Simulation summary

We ran GFN1-xTB (tight binding) on SiC (P-6m2) and found that its mean atomic volume is 9.8 Å³/atom. In the lab, SiC (R3m) shows a volume of 10.34 Å³/atom (diffraction).
We ran LDA on InGa3Se3S (P3m1) (-1.6% biaxial strain in the (0001) plane) and found that its mean atomic volume is 23.5 Å³/atom.
We ran PBEsol on RuRhCo2Al4 (Pmm2) (+1.6% uniaxial strain along [010]) and found that its mean atomic volume is 12.4 Å³/atom.
We ran LDA on ordered In0.5Ga0.5P0.5As0.5 (Pmm2) (+0.75% biaxial strain in the (001) plane) and found that its mean atomic volume is 23.6 Å³/atom.
When half-Heusler TaFeSb (F-43m) is calculated with PBE, the mean atomic volume is 17.6 Å³/atom.
When Hg3Zn3S5Se (P3m1) is calculated with PBEsol, the mean atomic volume is 22.7 Å³/atom.
We ran vdW-DF on Ga2NAs (P3m1) and found that its mean atomic volume is 18.7 Å³/atom.
We ran vdW-DF2 on Si2GeO6 (C2) (-1% biaxial strain in the (001) plane) and found that its mean atomic volume is 13.0 Å³/atom.
We ran PET-OMat-S (machine-learned potential) on ordered Sn0.2Ge0.8Se0.2Te0.8 (R3m) (+1.5% uniaxial strain along [0001]) and found that its mean atomic volume is 28.7 Å³/atom.
When Zr2NbCN2 (Cm) (Cm order with 67% unlike pairs) is calculated with r²SCAN, the mean atomic volume is 12.8 Å³/atom.
When V4Ag5 (I4/mmm) is calculated with PET-MAD-S 1.6 (machine-learned potential), the mean atomic volume is 15.8 Å³/atom.
When SnSi2CGe2 (Imm2) (+1.2% biaxial strain in the (001) plane) is calculated with PET-OMat-S (machine-learned potential), the mean atomic volume is 19.9 Å³/atom.
We ran CHGNet 0.3.0 (machine-learned potential) on Ba2Ti2Fe2As4O (I4/mmm) (+3.6% biaxial strain in the (001) plane) and found that its mean atomic volume is 20.9 Å³/atom. In experiments on unstrained Ba2Ti2Fe2As4O (I4/mmm), the volume is 20.16 Å³/atom (298 K, diffraction).
We ran PET-MAD-S 1.6 (machine-learned potential) on HfNbP2 (P-3m1) (P-3m1 order with 25% unlike pairs) and found that its mean atomic volume is 17.1 Å³/atom.
When cubic SrTiO3 (Pm-3m) (at 4 GPa) is calculated with MACE-MPA-0+D3(BJ) (machine-learned potential), the mean atomic volume is 11.8 Å³/atom. Measurements on SrTiO3 (Pm-3m) at ambient pressure find a volume of 11.85 Å³/atom (diffraction).
We ran PBEsol on Ti2Co2NiSi4 (P3m1) and found that its mean atomic volume is 13.7 Å³/atom.